How well do first-principles methods describe C6H6BiCl4N3 (P-1)?

Volume: calculated: r²SCAN+rVV10 14.53 Å³/atom | experiment: 15.19 Å³/atom (200 K, diffraction)